How well do first-principles methods describe K3NdP2S8 (P21/c)?

Volume: calculated: r²SCAN+rVV10 25.73 Å³/atom | expt.: 26.24 Å³/atom (220 K, diffraction)